First-principles data

Ag₂LaPtGa [I4mm] by GGA-PBEsol -> product of resistivity and electron mean free path in the ab plane 17.86 10⁻¹⁶ Ω m², c-axis resistivity–mean free path product 20.73 10⁻¹⁶ Ω m², Poisson's ratio (Voigt–Reuss–Hill average) 0.344, longitudinal sound velocity v_l (polycrystalline) 3.804 km/s, isotropic aggregate V_S 1.856 km/s, Debye temperature from elastic wave velocities 228.5 K
PbSi₃Ge₄ [R3m] by BLYP -> cell volume per atom 26 A^3/atom
Cd₅S₂SeTe₂ [I-4m2] by PET-OMat-S+D3(BJ) (machine-learned potential) -> cell volume per atom 29 A^3/atom
CaMn2As2 [P-3m1], +1% biaxial strain in the (0001) plane by GGA-PBEsol (remark: not the ground state) -> cell volume per atom 18 A^3/atom
beta-YDS, ε_biax = +1.5% in the (100) plane, all other strains zero by PET-OMAD-S (machine-learned potential) -> energy difference ΔE with respect to the unstrained lattice 5.130 meV/atom, average in-plane normal stress (+ tensile, − compressive) 4.142 GPa
SrCa₂SSe₂ [Immm] by GGA-PBEsol -> ε_s 12
TaOs₂In [Fm-3m] by GGA-PBEsol -> heat of formation 0.0 eV per atom
ZrPtCu₂ [P4/mmm] by r²SCAN (remark: doubtful) -> average v_F 2.882 10⁵ m/s
CuAgCdSnSe₄ [I-4] by LDA+U -> cell volume per atom 25 A^3/atom
MoW₂Co [Ama2] by LDA -> net magnetization 0.1 μ_B/atom
LiBiO₂ [C2/c] by r²SCAN -> cell volume per atom 15 A^3/atom; vs expt.: LiBiO2 (Ibam): volume 14.51 Å³/atom (diffraction)
CaLaSe2 [P4/mmm] by r²SCAN -> lowest zone-center optical phonon frequency (negative if imaginary) 82.61 1/cm
W6SiAs [Pm-3], on the lattice of V6SiAs by GGA-PBEsol -> electron-phonon mass enhancement parameter λ 0.441, electronic mean free path ℓ at 300 K 9.128 nm
Si₃C [C2/m], -0.75% (001) biaxial strain by Tersoff (force field) -> energy difference ΔE with respect to the unstrained lattice 1.148 meV/atom, average in-plane normal stress (+ tensile, − compressive) -1.728 GPa
Ga₂Al₂As₃Bi [Fmm2] by r²SCAN -> lowest zone-center optical phonon frequency (negative if imaginary) 69.18 1/cm, mean phonon thermal conductivity κ_ph at a temperature of 300 K 18.01 W/(m K), lattice thermal conductivity (κ_xx + κ_yy + κ_zz)/3 at 300 K with one isotope per element 18.18 W/(m K)
Ga3AlP2Sb2 [P3m1], on the lattice of Ga3AlP2As2 by r2SCAN+rVV10 (remark: doubtful: the gap is so narrow that the bands may be crossed or inverted) -> calculated smallest direct gap 0.105 eV
MgLaAg₂Hg₂ [P-3m1] by PET-MAD-S 1.6 (machine-learned potential) -> incompressibility 64 GPa
MgCdS2 [P4/mmm], on the lattice of MgCdSe2 by rev-vdW-DF2 (remark: without LO-TO splitting) -> highest Γ-point phonon frequency 210 1/cm
KRb₃Sr₄Bi₄ [I4mm], +3.6% (001) biaxial strain by HSE -> lowest zone-center optical phonon frequency (negative if imaginary) 13.02 1/cm
GaBNAs [P-6m2] by PBEsol+D3(BJ) (remark: doubtful: it relaxed to a cell whose proportions differ from the given one's by over 8%) -> cell volume per atom 15 A^3/atom
Sc₂ZnAl₃ [R-3m] by MACE-MPA-0 (machine-learned potential) (remark: without LO-TO splitting) -> highest Γ-point phonon frequency 397 1/cm
boron monoselenide [R-3m] by optPBE-vdW -> heat of formation -0.2 eV per atom
ordered Mg₀.₅Hg₀.₅Te [I-42d], under 1 GPa by GGA-PBEsol -> cell volume per atom 33 A^3/atom
ordered CaBr₀.₅Cl₃.₅ [P1] by optB88-vdW -> cell volume per atom 26 A^3/atom